ThCr2Si2-type Co2LaSi2 by r²SCAN -> volume 16 Å³ per atom [experimental value: volume 16.27 Å³/atom (diffraction)]
TaCsN2 in I-42d, no. 122 by r2SCAN+rVV10 -> density 6.79 g/cm³, energy above competing phases -255 meV/atom, cohesive energy 5.85 eV/atom
Cd3AuSr4 in Pmm2, no. 25 by r²SCAN -> density 5.41 g/cm³, energy above competing phases 24 meV/atom, cohesive energy 2.16 eV/atom, states at Fermi level 0.81 per eV per atom
AuCu3-type Ga3Sc by r²SCAN -> density 6.25 g/cm³, cohesive energy 3.65 eV/atom, states at Fermi level 0.432 per eV per atom
AuZn5 in P-62m by r²SCAN -> density 9.99 g/cm³, energy above competing phases 1 meV/atom, cohesive energy 1.92 eV/atom, states at Fermi level 0.15 per eV per atom
Ga8NiZr2 in P4/mmm, no. 123 by r²SCAN -> bulk modulus 109 GPa
Ta3O6N in Cm, no. 8, Ru-on-Ta substitution by the study of a defect in DD-RSH-CAM (with r2SCAN's lattice and size correction) -> defect's donor level by DD-RSH-CAM, below the conduction-band bottom 2.77 eV, defect's acceptor level by DD-RSH-CAM, above the valence-band top 1.88 eV, defect's deepest level by DD-RSH-CAM, from the nearer band edge 1.88 eV
double perovskite RuNiNd2O6 by r²SCAN (remark: 4f moments left out) -> net moment 0.0 μB per atom